Relaxed structures from a DFT study of Be on In's site in InN (P63mc)

They can include metastable forms and reference structures, such as a clean host or a free molecule. Learned potentials proposed many of the starting structures, and made any amorphous part.

A periodic cell (BeIn35N36, charge -1), relaxed in r2SCAN with forces of up to 0.33 eV/Å left:
72
Lattice="10.6423 0 0 5.3212 9.2165 0 0 0 11.4437" pbc="T T T"
Be 10.636 2.048 0.016
N 10.642 2.045 1.846
N 3.552 2.048 2.156
N 7.095 2.046 2.154
N 5.325 5.119 2.172
N 8.871 5.117 2.152
N 12.421 5.117 2.155
N 7.097 8.19 2.152
N 10.644 8.19 2.166
N 14.192 8.188 2.154
In 1.715 1.058 2.743
In 8.929 1.055 2.745
In 10.645 4.024 2.745
In 5.323 1.027 2.843
In 7.105 4.09 2.849
In 5.324 7.175 2.849
In 8.864 7.162 2.841
In 12.423 7.162 2.842
In 3.545 4.091 2.851
N 1.769 1.036 4.946
N 8.889 1.034 4.946
N 10.652 4.083 4.947
N 5.329 1.032 5.027
N 3.552 4.096 5.032
N 7.11 4.094 5.03
N 5.329 7.179 5.029
N 8.872 7.168 5.026
N 12.429 7.168 5.026
In 3.533 2.038 5.709
In 7.127 2.036 5.71
In 10.651 2.05 5.693
In 5.333 5.125 5.705
In 8.902 5.109 5.71
In 12.402 5.11 5.709
In 7.104 8.225 5.708
In 10.651 8.195 5.711
In 14.197 8.224 5.709
N 10.644 2.044 7.837
N 3.526 2.031 7.895
N 7.122 2.029 7.896
N 5.325 5.12 7.875
N 8.898 5.103 7.895
N 12.394 5.105 7.895
N 7.098 8.222 7.894
N 10.643 8.19 7.886
N 14.189 8.221 7.895
In 5.323 1.026 8.579
In 3.547 4.093 8.569
In 7.101 4.092 8.57
In 5.323 7.173 8.569
In 8.865 7.164 8.58
In 12.421 7.164 8.579
In 1.725 1.053 8.674
In 8.921 1.051 8.673
In 10.646 4.034 8.672
N 3.562 4.104 10.736
N 7.101 4.103 10.736
N 5.331 7.171 10.736
N 5.328 1.045 10.757
N 8.863 7.163 10.758
N 12.439 7.16 10.758
N 1.547 1.174 10.852
N 9.107 1.163 10.853
N 10.658 3.818 10.851
In 7.18 2.05 11.423
In 3.476 2.052 11.424
In 5.332 5.127 11.437
In 8.923 5.055 11.422
In 12.383 5.052 11.423
In 10.651 8.196 11.434
In 7.068 8.271 11.422
In 14.234 8.266 11.423

A periodic cell (BeIn35N36, charge +1, atomic moments summing to 1.4 μB), relaxed in r2SCAN with forces of up to 1.16 eV/Å left:
72
Lattice="10.6423 0 0 5.3212 9.2165 0 0 0 11.4437" pbc="T T T"
N 11.065 1.902 0.956
N 3.577 2.014 2.084
N 7.133 2.052 2.117
N 5.316 5.119 2.13
N 8.878 5.083 2.115
N 12.417 5.088 2.1
N 7.131 8.181 2.073
N 10.675 8.172 2.131
N 14.216 8.196 2.095
N 10.75 1.984 2.218
In 5.363 1.008 2.796
In 3.55 4.065 2.8
In 7.087 4.096 2.822
In 8.899 7.139 2.787
In 12.453 7.142 2.788
In 5.347 7.172 2.795
In 1.977 0.9 2.944
In 8.802 0.958 2.873
In 10.655 4.187 2.887
N 1.827 0.996 5.049
N 5.355 1.014 4.971
N 8.912 1.026 5.013
N 3.561 4.071 4.978
N 7.108 4.092 4.987
N 10.664 4.068 5.027
N 12.458 7.15 4.967
N 5.353 7.174 4.973
N 8.896 7.154 4.963
In 3.601 2.04 5.721
In 10.702 2.02 5.728
In 7.117 2.05 5.688
In 5.328 5.12 5.663
In 8.877 5.114 5.686
In 12.45 5.113 5.7
In 7.131 8.156 5.721
In 10.678 8.175 5.659
In 14.219 8.177 5.697
N 5.309 5.118 7.839
N 8.871 5.096 7.848
N 10.671 8.169 7.834
N 3.58 2.022 7.881
N 7.121 2.045 7.854
N 10.727 1.994 7.895
N 12.416 5.099 7.87
N 7.127 8.164 7.88
N 14.205 8.197 7.87
In 5.363 0.994 8.545
In 8.9 1.036 8.543
In 3.553 4.077 8.55
In 7.081 4.098 8.536
In 10.637 4.061 8.531
In 8.91 7.138 8.549
In 5.335 7.159 8.549
In 1.844 0.973 8.648
In 12.438 7.151 8.556
N 5.354 1 10.718
N 8.99 1.222 10.717
N 10.52 3.916 10.698
N 3.509 4.038 10.723
N 7.035 4.128 10.703
N 12.478 7.134 10.735
N 5.355 7.225 10.723
N 8.908 7.154 10.721
Be 10.151 2.351 11.062
In 3.491 1.958 11.349
In 7.149 8.29 11.339
In 7.095 2.088 11.383
In 12.328 5.017 11.369
In 5.273 5.146 11.406
In 8.829 5.107 11.382
In 10.693 8.165 11.405
In 14.24 8.313 11.368

A periodic cell (BeIn35N36, charge +3, atomic moments summing to 1.3 μB), relaxed in r2SCAN with forces of up to 1.14 eV/Å left:
72
Lattice="10.6423 0 0 5.3212 9.2165 0 0 0 11.4437" pbc="T T T"
In 5.319 5.09 0.018
In 8.904 5.102 0.019
In 12.377 5.103 0.018
In 7.045 8.028 0.032
In 14.25 8.024 0.035
In 10.643 8.182 0.032
In 3.73 2.2 0.105
In 6.9 2.202 0.103
Be 10.635 2.469 0.276
N 10.634 2.178 1.9
N 7.075 8.234 2.145
N 14.2 8.232 2.146
N 3.541 2.064 2.186
N 7.089 2.064 2.184
N 5.315 5.115 2.177
N 8.844 5.168 2.166
N 12.426 5.17 2.165
N 10.637 8.214 2.183
In 1.69 1.087 2.769
In 8.935 1.086 2.77
In 10.634 4.155 2.83
In 5.314 1.012 2.922
In 3.519 4.141 2.905
In 7.107 4.139 2.906
In 5.317 7.172 2.873
In 8.858 7.202 2.875
In 12.415 7.202 2.878
N 1.755 1.044 4.949
N 8.885 1.044 4.95
N 10.642 4.139 4.985
N 5.323 7.168 5.029
N 8.863 7.186 5.038
N 12.426 7.187 5.042
N 5.321 1.047 5.075
N 3.531 4.103 5.062
N 7.111 4.1 5.063
In 10.641 2.102 5.63
In 3.518 2.05 5.705
In 7.124 2.048 5.708
In 5.321 5.115 5.709
In 8.889 5.139 5.738
In 12.395 5.14 5.738
In 7.091 8.218 5.679
In 10.643 8.195 5.72
In 14.198 8.219 5.681
N 10.634 2.094 7.793
N 3.508 2.02 7.931
N 7.123 2.017 7.936
N 5.315 5.072 7.877
N 8.892 5.104 7.924
N 12.381 5.107 7.923
N 7.084 8.179 7.885
N 10.638 8.187 7.89
N 14.196 8.18 7.89
In 1.695 1.015 8.416
In 8.938 1.014 8.426
In 5.314 1.004 8.543
In 3.524 4.095 8.546
In 7.105 4.094 8.547
In 5.319 7.116 8.522
In 8.872 7.161 8.56
In 12.404 7.164 8.559
In 10.637 4.059 8.675
N 0.667 0.922 10.681
N 10.008 0.907 10.707
N 5.316 1.013 10.734
N 3.516 4.103 10.724
N 7.121 4.104 10.723
N 5.326 7.066 10.692
N 8.867 7.183 10.742
N 12.424 7.189 10.742
N 10.641 3.894 10.881

A periodic cell (BeIn35N36, atomic moments summing to 0.7 μB), relaxed in r2SCAN with forces of up to 0.44 eV/Å left:
72
Lattice="10.6423 0 0 5.3212 9.2165 0 0 0 11.4437" pbc="T T T"
In 3.296 1.975 0.003
N 11.368 1.878 0.758
N 10.936 1.963 2.056
N 7.147 2.057 2.118
N 5.32 5.124 2.132
N 8.889 5.071 2.124
N 12.429 5.108 2.112
N 7.148 8.18 2.077
N 10.684 8.173 2.134
N 14.222 8.217 2.111
N 3.631 2.017 2.152
In 5.402 1.002 2.82
In 8.941 1.051 2.755
In 3.557 4.071 2.814
In 7.091 4.094 2.825
In 10.678 4.101 2.823
In 8.91 7.131 2.782
In 5.356 7.182 2.787
In 12.463 7.161 2.805
In 1.983 0.919 2.958
N 8.939 1.038 4.945
N 5.372 1.006 4.997
N 10.677 4.046 4.986
N 3.563 4.071 4.992
N 7.107 4.087 4.996
N 8.907 7.143 4.962
N 5.352 7.167 4.97
N 12.459 7.153 4.986
N 1.842 0.98 5.073
In 3.609 2.035 5.726
In 7.147 2.034 5.679
In 10.711 2.009 5.734
In 5.328 5.118 5.673
In 8.897 5.096 5.665
In 12.443 5.107 5.695
In 7.137 8.14 5.716
In 10.676 8.173 5.683
In 14.225 8.203 5.671
N 5.29 5.109 7.849
N 8.869 5.083 7.834
N 3.554 2.018 7.882
N 7.108 2.031 7.857
N 10.717 1.986 7.902
N 12.4 5.1 7.872
N 7.112 8.137 7.866
N 10.651 8.173 7.857
N 14.194 8.209 7.858
In 7.073 4.091 8.529
In 5.316 7.155 8.549
In 5.328 1.004 8.573
In 8.892 1.04 8.58
In 3.532 4.062 8.566
In 10.629 4.051 8.554
In 8.891 7.125 8.556
In 12.429 7.156 8.554
In 1.831 0.941 8.676
N 5.243 1.041 10.747
N 10.49 3.929 10.72
N 3.465 4.042 10.737
N 7.005 4.133 10.695
N 5.323 7.22 10.724
N 8.875 7.156 10.728
N 12.445 7.163 10.734
N 8.959 1.238 10.759
Be 10.194 2.323 11.097
In 7.111 8.318 11.333
In 7.037 2.089 11.387
In 12.298 5.044 11.381
In 5.24 5.139 11.406
In 8.8 5.107 11.392
In 10.651 8.196 11.406
In 14.218 8.319 11.383

A periodic cell (BeIn35N36, charge +2, atomic moments summing to 0.7 μB), relaxed in r2SCAN with forces of up to 0.81 eV/Å left:
72
Lattice="10.6423 0 0 5.3212 9.2165 0 0 0 11.4437" pbc="T T T"
N 10.907 1.946 0.964
N 3.573 2.032 2.068
N 7.101 2.072 2.098
N 5.304 5.132 2.12
N 8.853 5.106 2.099
N 12.41 5.082 2.092
N 7.12 8.187 2.058
N 10.673 8.176 2.123
N 14.22 8.223 2.091
N 10.776 1.939 2.16
In 5.343 1.013 2.798
In 3.553 4.074 2.813
In 7.07 4.112 2.827
In 12.458 7.15 2.784
In 5.343 7.177 2.805
In 8.884 7.162 2.791
In 8.649 0.924 2.942
In 10.624 4.365 2.949
In 2.05 0.868 2.957
N 1.831 0.996 5.046
N 5.356 1.014 4.967
N 8.899 1.023 5.034
N 3.564 4.074 4.982
N 7.106 4.098 4.984
N 10.662 4.078 5.035
N 12.458 7.148 4.959
N 5.353 7.174 4.974
N 8.9 7.154 4.96
In 3.608 2.047 5.724
In 10.699 2.02 5.703
In 7.099 2.068 5.708
In 5.33 5.124 5.679
In 8.86 5.122 5.71
In 12.465 5.117 5.715
In 7.131 8.149 5.72
In 10.681 8.176 5.666
In 14.223 8.162 5.712
N 10.677 8.164 7.835
N 3.582 2.017 7.881
N 7.12 2.045 7.858
N 10.73 1.99 7.867
N 5.315 5.116 7.85
N 8.878 5.092 7.859
N 12.424 5.095 7.876
N 7.133 8.162 7.874
N 14.211 8.185 7.874
In 5.365 0.984 8.539
In 8.904 1.028 8.513
In 7.085 4.095 8.544
In 10.649 4.052 8.517
In 8.917 7.14 8.546
In 1.843 0.97 8.625
In 3.561 4.072 8.55
In 12.44 7.147 8.562
In 5.344 7.157 8.552
N 5.356 0.996 10.71
N 8.983 1.202 10.683
N 10.539 3.916 10.691
N 3.519 4.026 10.723
N 7.047 4.125 10.711
N 12.482 7.131 10.737
N 5.37 7.232 10.726
N 8.909 7.159 10.716
Be 10.083 2.372 11.016
In 3.504 1.943 11.325
In 7.164 8.308 11.316
In 7.096 2.079 11.361
In 12.351 5.023 11.355
In 8.842 5.115 11.363
In 5.281 5.15 11.397
In 10.695 8.163 11.395
In 14.244 8.302 11.353

A periodic cell (BeIn35N36, charge +1, atomic moments summing to 1.4 μB), relaxed in r2SCAN with forces of up to 1.19 eV/Å left:
72
Lattice="10.6423 0 0 5.3212 9.2165 0 0 0 11.4437" pbc="T T T"
In 7.028 2.092 0.021
In 8.901 5.123 0.029
In 12.441 5.063 0.027
In 14.2 8.001 0.037
Be 10.596 2.584 0.405
N 10.685 2.235 1.998
N 3.575 2.066 2.089
N 7.113 8.272 2.091
N 7.143 2.068 2.16
N 5.362 5.139 2.152
N 8.89 5.181 2.187
N 12.475 5.172 2.185
N 10.679 8.21 2.156
N 14.235 8.239 2.164
In 5.34 1.04 2.829
In 1.758 1.111 2.782
In 8.975 1.1 2.792
In 3.585 4.108 2.844
In 5.377 7.193 2.829
In 8.874 7.231 2.846
In 7.138 4.131 2.865
In 10.68 4.199 2.898
In 12.452 7.208 2.873
N 1.797 1.047 4.954
N 5.348 1.034 4.998
N 8.939 1.048 4.988
N 3.582 4.098 5.023
N 7.143 4.114 5.03
N 5.378 7.175 4.998
N 8.892 7.183 5.022
N 12.45 7.166 5.036
N 10.68 4.109 5.053
In 14.237 8.192 5.65
In 3.566 2.045 5.704
In 7.131 2.056 5.652
In 10.713 2.067 5.74
In 5.359 5.127 5.699
In 8.915 5.135 5.745
In 12.452 5.118 5.748
In 7.13 8.233 5.707
In 10.673 8.2 5.7
N 7.112 2.036 7.842
N 14.208 8.131 7.836
N 3.56 2.018 7.884
N 10.706 1.987 7.931
N 5.35 5.097 7.876
N 8.937 5.068 7.928
N 12.407 5.059 7.929
N 7.128 8.18 7.888
N 10.67 8.167 7.87
In 8.877 0.973 8.377
In 5.348 0.995 8.54
In 5.351 7.145 8.548
In 3.574 4.074 8.562
In 7.129 4.08 8.554
In 8.906 7.134 8.567
In 12.428 7.123 8.552
In 1.827 0.978 8.699
In 10.669 4.006 8.723
N 8.847 0.892 10.654
N 5.364 0.991 10.716
N 3.581 4.054 10.737
N 7.148 4.084 10.726
N 12.424 7.103 10.729
N 5.378 7.164 10.729
N 8.9 7.152 10.738
N 10.667 3.946 10.938
N 10.044 1.291 10.989
In 3.526 1.974 11.359
In 5.368 5.095 11.432
In 10.675 8.164 11.436
In 7.142 8.271 11.368

A periodic cell (BeIn35N36, charge +3, atomic moments summing to 1.3 μB), relaxed in r2SCAN with forces of up to 0.83 eV/Å left:
72
Lattice="10.6423 0 0 5.3212 9.2165 0 0 0 11.4437" pbc="T T T"
N 11.008 1.949 0.948
N 10.77 1.93 2.127
N 3.588 2.042 2.122
N 7.098 2.069 2.096
N 5.307 5.13 2.124
N 8.856 5.102 2.1
N 12.418 5.093 2.093
N 7.119 8.174 2.107
N 10.667 8.177 2.132
N 14.221 8.216 2.09
In 5.365 1.002 2.832
In 3.552 4.103 2.841
In 7.072 4.107 2.83
In 8.9 7.148 2.822
In 5.323 7.166 2.832
In 12.457 7.158 2.794
In 8.664 0.927 2.919
In 10.635 4.379 2.946
In 2.057 0.867 2.973
N 5.358 1.007 4.989
N 8.889 1.017 5.014
N 3.562 4.086 4.997
N 7.104 4.092 4.986
N 10.661 4.088 5.026
N 8.904 7.145 4.981
N 5.34 7.163 4.99
N 12.453 7.15 4.965
N 1.829 0.992 5.068
In 10.672 2.032 5.656
In 3.621 2.06 5.705
In 7.105 2.064 5.712
In 5.335 5.116 5.692
In 8.857 5.11 5.715
In 12.457 5.124 5.722
In 7.125 8.122 5.699
In 10.681 8.171 5.686
In 14.213 8.166 5.713
N 10.68 2.015 7.826
N 3.586 2.027 7.881
N 7.11 2.041 7.863
N 5.317 5.106 7.859
N 8.87 5.091 7.864
N 12.419 5.096 7.881
N 7.123 8.138 7.871
N 10.67 8.162 7.851
N 14.203 8.182 7.875
In 1.809 0.981 8.362
In 5.361 0.981 8.536
In 8.886 1.02 8.514
In 3.555 4.082 8.545
In 10.643 4.062 8.514
In 5.325 7.146 8.543
In 8.915 7.134 8.543
In 7.085 4.088 8.551
In 12.435 7.147 8.567
N 5.375 0.986 10.708
N 9.002 1.191 10.684
N 10.555 3.903 10.69
N 3.521 4.058 10.718
N 7.051 4.12 10.718
N 8.923 7.144 10.714
N 12.475 7.135 10.739
N 5.346 7.213 10.715
Be 10.107 2.353 11.001
In 3.699 2.071 11.428
In 7.134 2.073 11.365
In 12.348 5.033 11.363
In 5.29 5.149 11.407
In 8.859 5.083 11.37
In 7.151 8.105 11.401
In 10.698 8.16 11.412
In 14.236 8.297 11.359

A periodic cell (BeIn69N70, charge -1), relaxed in r2SCAN with forces of up to 0.11 eV/Å left:
140
Lattice="10.6423 6.1444 -5.7219 3.5474 12.2887 5.7219 12.4161 -3.0722 5.7219" pbc="T T T"
N 10.641 8.197 -3.853
N 8.876 5.129 -3.562
N 12.416 5.123 -3.566
In 8.931 7.21 -2.959
In 12.352 7.206 -2.967
In 7.104 4.112 -2.879
In 10.645 4.098 -2.876
N 8.883 7.182 -0.755
N 12.401 7.179 -0.763
N 10.641 10.229 -0.761
N 7.098 4.103 -0.704
N 10.651 4.09 -0.7
N 14.209 4.098 -0.696
N 17.796 4.115 -0.688
N 15.964 7.169 -0.709
N 14.192 10.246 -0.71
N 12.413 13.32 -0.708
N 1.536 1.164 -0.6
In 3.438 2.049 -0.024
In 10.647 2.044 0.006
In 14.18 2.047 0.008
In 7.066 2.051 -0.021
In 5.314 5.121 -0.018
In 8.877 5.137 -0.036
In 12.425 5.138 -0.034
In 15.995 5.122 -0.01
In 19.622 5.125 -0.017
In 7.109 8.2 -0.035
In 10.643 8.198 -0.02
In 14.177 8.188 -0.043
In 17.744 8.189 -0.018
In 8.884 11.271 -0.034
In 12.402 11.264 -0.042
In 15.966 11.272 -0.024
In 14.185 14.352 -0.017
N 8.879 5.126 2.146
N 12.418 5.128 2.146
N 7.1 8.207 2.146
N 14.183 8.191 2.137
N 8.872 11.27 2.146
N 12.407 11.267 2.137
N 15.962 11.269 2.148
N 5.332 -1.025 2.164
N 7.092 2.049 2.152
N 10.665 2.032 2.18
N 14.162 2.031 2.182
N 3.541 2.053 2.153
N 17.734 2.051 2.161
N 1.77 5.121 2.153
N 5.325 5.128 2.156
N 15.961 5.118 2.165
N 19.517 5.131 2.159
N 10.644 8.198 2.156
N 17.728 8.194 2.155
N 21.283 8.199 2.156
N 19.514 11.27 2.155
N 10.634 14.343 2.166
N 14.182 14.335 2.155
N 17.738 14.346 2.154
In 5.308 1.03 2.839
In 3.545 4.1 2.836
In 7.1 4.101 2.837
In 10.651 4.088 2.847
In 17.751 4.104 2.844
In 23.055 7.102 2.757
In 5.323 7.18 2.838
In 8.867 7.173 2.848
In 19.509 7.178 2.846
In 14.182 10.242 2.827
In 17.737 10.244 2.839
In 21.29 10.24 2.849
In 7.087 10.261 2.846
In 15.961 13.319 2.839
In 17.734 16.397 2.849
In 8.869 1.027 2.851
In 12.414 0.965 2.949
In 15.959 1.027 2.852
In 14.183 4.085 2.852
In 12.417 7.17 2.853
In 15.955 7.171 2.851
In 10.64 10.247 2.852
In 8.851 13.32 2.85
In 12.41 13.312 2.852
In 19.507 13.317 2.857
N 8.871 1.029 5.017
N 15.963 1.029 5.019
N 14.174 4.047 5.027
N 7.1 4.098 5.012
N 10.659 4.052 5.023
N 17.742 4.102 5.018
N 5.321 7.179 5.012
N 8.864 7.17 5.022
N 12.419 7.168 5.028
N 15.957 7.166 5.029
N 19.507 7.186 5.022
N 3.549 10.246 5.018
N 10.639 10.249 5.028
N 14.185 10.242 4.996
N 17.738 10.243 5.005
N 7.061 10.283 5.022
N 21.293 10.263 5.027
N 8.814 13.329 5.025
N 12.406 13.313 5.029
N 15.963 13.318 5.005
N 19.515 13.318 5.033
N 23.102 13.361 5.035
N 10.883 -1.905 5.125
N 12.414 0.753 5.121
Be 12.41 -1.017 5.749
In 10.699 1.963 5.701
In 14.131 1.958 5.699
In 8.885 5.105 5.704
In 12.417 5.109 5.713
In 15.948 5.101 5.702
In 7.085 8.221 5.704
In 10.64 8.195 5.719
In 14.19 8.209 5.732
In 17.732 8.206 5.729
In 8.855 11.278 5.713
In 12.426 11.262 5.732
In 15.96 11.268 5.697
In 19.501 11.263 5.73
In 23.072 11.299 5.712
In 5.272 11.362 5.7
In 21.299 14.35 5.712
In 24.889 14.44 5.706
N 15.962 11.269 7.838
N 12.416 5.138 7.886
N 15.958 5.126 7.875
N 10.642 8.197 7.891
N 14.194 8.231 7.905
N 17.73 8.228 7.903
N 12.447 11.256 7.905
N 19.478 11.257 7.904
In 14.184 4.09 8.562
In 12.428 7.187 8.584
In 15.961 7.175 8.574
In 10.659 10.249 8.583
In 14.245 10.278 8.675
In 17.68 10.276 8.671

A periodic cell (BeIn69N70, charge +1, atomic moments summing to 1.4 μB), relaxed in r2SCAN with forces of up to 0.42 eV/Å left:
140
Lattice="10.6423 6.1444 -5.7219 3.5474 12.2887 5.7219 12.4161 -3.0722 5.7219" pbc="T T T"
N 8.865 5.15 -3.585
N 12.424 5.141 -3.605
N 10.682 8.163 -3.416
In 7.086 4.1 -2.89
In 10.642 4.124 -2.891
In 8.739 7.121 -2.798
In 12.577 7.073 -2.729
N 7.071 4.11 -0.717
N 10.63 4.114 -0.716
N 14.174 4.101 -0.713
N 17.733 4.111 -0.696
N 8.851 7.18 -0.666
N 15.929 7.179 -0.716
N 14.168 10.246 -0.717
N 10.636 10.257 -0.655
N 12.431 13.348 -0.705
N 12.412 7.166 -0.616
In 3.422 1.93 -0.068
In 14.184 2.05 -0.01
In 7.071 2.06 -0.023
In 10.627 2.056 -0.027
In 5.261 5.078 -0.022
In 8.848 5.111 0.006
In 12.405 5.093 0.036
In 15.946 5.131 -0.014
In 19.497 5.156 -0.03
In 7.051 8.192 0.012
In 10.626 8.203 0.026
In 14.194 8.221 0.037
In 17.696 8.214 -0.013
In 8.847 11.288 0.017
In 12.427 11.302 0.01
In 15.937 11.29 -0.017
In 14.195 14.413 -0.017
N 23.38 4.989 1.051
N 3.528 2.032 2.117
N 7.081 2.067 2.146
N 10.624 2.052 2.143
N 1.743 5.111 2.143
N 5.287 5.117 2.149
N 10.64 14.348 2.148
N 5.319 -1.022 2.16
N 14.168 2.038 2.166
N 17.716 2.048 2.167
N 8.854 5.122 2.17
N 12.402 5.114 2.193
N 15.931 5.122 2.162
N 19.487 5.133 2.153
N 7.079 8.19 2.173
N 10.633 8.194 2.183
N 14.179 8.203 2.194
N 17.712 8.193 2.161
N 21.263 8.195 2.157
N 8.865 11.266 2.176
N 12.416 11.278 2.172
N 15.946 11.274 2.155
N 19.495 11.268 2.16
N 17.728 14.33 2.161
N 14.187 14.366 2.154
In 5.329 1.03 2.831
In 8.848 1.04 2.842
In 12.386 1.008 2.825
In 15.942 1.011 2.848
In 3.522 4.083 2.831
In 17.718 10.246 2.842
In 12.415 13.332 2.845
In 17.741 16.37 2.832
In 7.069 4.108 2.851
In 10.622 4.09 2.864
In 14.172 4.078 2.876
In 17.698 4.096 2.85
In 5.301 7.166 2.851
In 8.855 7.17 2.864
In 12.407 7.167 2.872
In 15.948 7.166 2.873
In 19.482 7.181 2.863
In 23.036 7.3 2.936
In 7.094 10.237 2.865
In 10.643 10.247 2.861
In 14.185 10.254 2.877
In 21.267 10.263 2.854
In 8.876 13.318 2.852
In 15.949 13.318 2.852
In 19.506 13.315 2.856
N 10.743 -1.831 5.005
N 12.276 0.844 4.988
N 15.889 0.936 5.026
N 8.815 1.055 5.013
N 14.15 4.003 5.048
N 7.067 4.117 5.02
N 10.627 4.089 5.034
N 17.707 4.069 5.022
N 15.948 7.141 5.044
N 5.299 7.195 5.019
N 8.857 7.176 5.031
N 12.415 7.156 5.04
N 19.503 7.168 5.031
N 10.649 10.236 5.027
N 14.196 10.247 5.045
N 17.742 10.231 5.009
N 3.588 10.348 5.028
N 7.088 10.256 5.033
N 21.301 10.261 5.026
N 8.849 13.313 5.022
N 12.398 13.325 5.013
N 15.955 13.31 5.028
N 19.514 13.317 5.03
N 23.117 13.395 5.04
Be 11.9 -0.713 5.388
In 14.07 1.912 5.691
In 10.602 2.04 5.697
In 8.849 5.126 5.712
In 12.407 5.105 5.723
In 15.921 5.079 5.717
In 7.078 8.205 5.712
In 10.639 8.189 5.721
In 14.183 8.195 5.727
In 17.721 8.191 5.718
In 8.877 11.263 5.708
In 12.414 11.277 5.71
In 15.985 11.258 5.719
In 19.505 11.263 5.711
In 23.077 11.319 5.699
In 5.363 11.431 5.654
In 21.289 14.349 5.713
In 24.891 14.506 5.686
N 12.408 5.131 7.897
N 15.952 5.135 7.887
N 10.638 8.195 7.893
N 14.189 8.219 7.902
N 17.744 8.201 7.89
N 16.018 11.237 7.896
N 12.411 11.28 7.88
N 19.507 11.251 7.884
In 14.187 4.105 8.564
In 12.419 7.187 8.586
In 15.962 7.186 8.572
In 10.643 10.245 8.573
In 14.198 10.278 8.559
In 17.769 10.223 8.656

A periodic cell (BeIn69N70, charge +3, atomic moments summing to 1.3 μB), relaxed in r2SCAN with forces of up to 0.52 eV/Å left:
140
Lattice="10.6423 6.1444 -5.7219 3.5474 12.2887 5.7219 12.4161 -3.0722 5.7219" pbc="T T T"
N 12.438 5.116 -3.592
N 8.882 5.157 -3.601
N 10.752 8.077 -3.566
In 7.091 4.091 -2.903
In 10.637 4.111 -2.874
In 8.64 7.09 -2.783
In 12.694 7.021 -2.711
N 7.088 4.111 -0.731
N 10.641 4.113 -0.714
N 14.183 4.099 -0.709
N 17.738 4.108 -0.707
N 8.866 7.179 -0.683
N 15.946 7.178 -0.71
N 10.646 10.247 -0.668
N 14.182 10.242 -0.71
N 12.428 13.326 -0.727
N 12.429 7.162 -0.632
In 19.495 5.154 -0.052
In 14.195 2.047 -0.014
In 3.642 2.05 -0.009
In 7.124 2.067 -0.029
In 10.644 2.056 -0.025
In 5.303 5.115 -0.029
In 8.864 5.109 0.005
In 12.414 5.088 0.037
In 15.956 5.129 -0.016
In 7.065 8.2 0.011
In 10.644 8.193 0.012
In 14.212 8.22 0.04
In 17.715 8.213 -0.008
In 8.848 11.289 0.013
In 12.444 11.294 0.016
In 15.957 11.281 -0.008
In 14.188 14.368 -0.024
N 23.397 5.031 0.978
N 3.576 2.042 2.134
N 7.105 2.071 2.133
N 10.64 2.058 2.145
N 1.764 5.104 2.127
N 5.3 5.116 2.137
N 19.475 5.144 2.128
N 21.258 8.205 2.138
N 10.658 14.347 2.132
N 17.735 14.324 2.146
N 14.191 14.369 2.141
N 5.325 -1.021 2.157
N 14.182 2.04 2.163
N 17.736 2.053 2.152
N 8.861 5.124 2.161
N 12.407 5.117 2.187
N 15.93 5.124 2.155
N 7.093 8.184 2.166
N 10.644 8.193 2.162
N 14.183 8.2 2.189
N 17.72 8.196 2.163
N 8.878 11.263 2.164
N 12.418 11.275 2.166
N 15.95 11.274 2.162
N 19.488 11.27 2.152
In 8.868 1.039 2.834
In 12.401 1.023 2.809
In 15.962 1.028 2.825
In 7.082 4.109 2.848
In 17.686 4.1 2.834
In 5.317 7.163 2.847
In 7.117 10.227 2.842
In 17.721 10.247 2.848
In 21.262 10.29 2.837
In 8.903 13.308 2.826
In 12.428 13.326 2.838
In 15.954 13.322 2.841
In 19.512 13.316 2.844
In 17.776 16.342 2.848
In 5.387 1.018 2.852
In 3.545 4.103 2.855
In 10.629 4.098 2.859
In 14.173 4.085 2.866
In 8.873 7.168 2.855
In 12.413 7.168 2.866
In 15.951 7.166 2.861
In 19.484 7.184 2.854
In 10.654 10.238 2.855
In 14.187 10.248 2.866
In 23.035 7.471 2.975
N 10.749 -1.854 4.987
N 12.298 0.84 4.99
N 15.916 0.975 5.005
N 8.833 1.05 5.004
N 14.159 4.006 5.038
N 7.077 4.109 5.013
N 10.639 4.089 5.026
N 17.728 4.085 5.003
N 15.951 7.135 5.031
N 5.309 7.184 5.014
N 8.877 7.166 5.019
N 12.422 7.155 5.031
N 19.52 7.164 5.018
N 7.125 10.236 5.011
N 10.657 10.229 5.019
N 14.193 10.24 5.032
N 17.748 10.231 5.03
N 3.566 10.309 5.005
N 21.316 10.255 5.009
N 8.894 13.294 4.998
N 12.423 13.318 5.003
N 15.966 13.322 5.014
N 19.524 13.321 5.02
N 23.119 13.385 5.025
Be 11.86 -0.706 5.305
In 14.09 1.934 5.675
In 10.609 2.049 5.677
In 8.858 5.118 5.703
In 12.414 5.109 5.711
In 15.933 5.078 5.699
In 7.1 8.166 5.704
In 10.651 8.183 5.717
In 14.187 8.191 5.711
In 17.725 8.17 5.677
In 5.366 11.211 5.699
In 8.9 11.249 5.714
In 12.418 11.271 5.701
In 15.967 11.272 5.672
In 19.529 11.272 5.673
In 23.088 11.313 5.683
In 21.299 14.351 5.698
In 24.88 14.482 5.667
N 12.417 5.127 7.885
N 15.972 5.126 7.869
N 10.644 8.192 7.886
N 14.196 8.211 7.888
N 17.752 8.172 7.874
N 12.412 11.281 7.872
N 15.987 11.259 7.864
N 19.539 11.264 7.873
In 17.761 10.229 8.394
In 14.205 4.122 8.546
In 15.958 7.172 8.547
In 14.187 10.262 8.531
In 12.423 7.183 8.572
In 10.651 10.238 8.564
